Computed values

Formula, Symmetry, System, Theory, Remark, Result, measured
tetragonal Cd2 F6 Pb1, I4/mmm, -, PET-MAD-S 1.6 (machine-learned potential), -, Voigt–Reuss–Hill shear modulus 28.47 GPa; Hill Young's modulus EH 77.71 GPa; single-crystal elastic constant C11 125.1 GPa; single-crystal elastic constant C12 88.82 GPa; single-crystal elastic constant C13 66.49 GPa; single-crystal elastic constant C33 169.3 GPa, -
rhombohedral Ca1 Pb3 S2 Se2, R-3m, -, DFT (PBE), -, volume per atom 28 A^3/atom, -
orthorhombic C1 O6 Si2, C222, -, SCAN, doubtful, directional harmonic mean hole mass ⟨1/mh*⟩⁻¹ 2.485 m_e, -
orthorhombic Au1 Br1 Cu1 I1, Pmm2, at 3 GPa, DFT (PBEsol), -, longest Cu–neighbour distance in the first coordination sphere 2.513 Å; volume change -5.384 %, -
YAgGe, P-62m, -1% uniaxial strain along [11-20], DFT (r2SCAN), "doubtful: the k-mesh, or the interpolation on it, may be too coarse", density of electronic states g(E) within roughly 0.2 eV on either side of the Fermi level 0.101 states/eV per atom, -
orthorhombic Cu5 Ir5 Na1 Y1, Cmm2, in the unit cell of NaYIr5Au5, DFT (PBEsol), -, density of electronic states g(E) within roughly 0.4 eV on either side of the Fermi level 0.778 states/eV per atom, -
Ga2AlPAs2, Imm2, -, PBE0@PBE, -, calculated minimum direct band gap 2.433 eV, -
orthorhombic Al4 Co2 Mn1 Ni1, Pmmm, ordered Pmmm structure, DFT (PBE), -, calculated Eg 0.0 eV, -
Y3InC, Pm-3m, -, DFT (r2SCAN), -, lattice constant a 4.919 Å; density 5.492 g cm⁻³; average nearest-neighbor distance 2.663 Å; shortest In–neighbor distance in the first coordination shell 3.478 Å; longest In–neighbour distance in the first coordination sphere 3.478 Å, "a = 4.902 Å (single crystal, single-crystal diffraction)"
alpha-zirconium, P63/mmc, +3% isotropic strain within the (10-10) plane, PW91+SOC, -, calculated Eg 0.0 eV, "unstrained Zr (P63/mmc): band gap = 0 eV (a metal, no gap)"
rhombohedral Al2 As3 Ga2 Sb1, R3m, -, DFT-LDA, -, calculated minimum direct band gap 0.247 eV, -
3R-MoS2, R3m, -, GFN1-xTB (tight binding), doubtful: it relaxed to a cell whose proportions differ from the given one's by over 8%, volume per atom 18 A^3/atom, volume = 17.68 Å³/atom (diffraction)
rhombohedral Ag1 Cl2 Cu1, R-3m, -, DFT (PBEsol), -, lattice constant a 3.587 Å; c 19.19 Å; density 5.647 g cm⁻³; average nearest-neighbor distance 2.560 Å, -
rhombohedral Cd1 Ge1 Hf1 O6 Zn1, R3, +1.5% isotropic strain within the (0001) plane, hybrid DFT (HSE06), -, calculated Eg 3.9 eV, -
tetragonal ordered AlSb0.5As0.5, P-4m2, at 4 GPa, DFT (PBE), -, volume per atom 25 A^3/atom, -
orthorhombic Pd1 Pt1 Si2 Ti2, Pmn21, -2.4% [001] uniaxial strain, DFT (r2SCAN), -, energy relative to the unstrained structure 7.965 meV atom⁻¹; stress along the uniaxial loading direction (positive for tension) -7.167 GPa, -
tetragonal NbN (niobium(III) nitride), I41md, -, DFT (PBE), -, density 8.163 g cm⁻³; average nearest-neighbor distance 2.220 Å; lattice constant a 2.905 Å; c 10.31 Å; average of the 6 shortest interatomic distances from the N site 2.234 Å, NbN (phase not stated): density = 8.4 g/cm³ (298 K)
orthorhombic ordered Hf0.75Zr0.25O2, Pmm2, +1% [001] uniaxial strain, DFT-LDA, doubtful, directional harmonic mean hole mass ⟨1/mh*⟩⁻¹ 1.219 m_e, -
rhombohedral In1 N2 Y1, R-3m, at 1.5 GPa, AM05, -, calculated Eg 1.8 eV, -
hexagonal C1 Ge3, P63mc, "(0001) biaxial strain, ε∥ = +2.25%, ε⊥ = 0", GFN1-xTB (tight binding), -, density of electronic states g(E) within roughly 0.2 eV on either side of the Fermi level 0.127 states/eV per atom; energy relative to the unstrained structure 11.07 meV atom⁻¹; average in-plane stress (σxx + σyy)/2 (tensile > 0) 3.846 GPa, -
trigonal Mg2GeO4 (magnesium orthogermanate), P-3m1, +1.6% [11-20] uniaxial strain, PET-MAD-S 1.6+D3(BJ) (machine-learned potential), -, energy relative to the unstrained structure 1.268 meV atom⁻¹; stress along the uniaxial loading direction (positive for tension) 2.327 GPa, -
cubic Cs1 Li1 O6 Ta2, Fm-3m, -, DFT (PBEsol), -, compression modulus 201 GPa, -
monoclinic N6 Ta5 Zr1, C2/m, -, DFT (PBEsol), -, average of the 6 shortest interatomic distances from the Ta site 2.198 Å, -
tetragonal NbAs (niobium monoarsenide), I41md, +2% isotropic strain within the (110) plane, SCAN, -, energy relative to the unstrained structure 17.22 meV atom⁻¹; average in-plane stress (σxx + σyy)/2 (tensile > 0) 6.859 GPa, -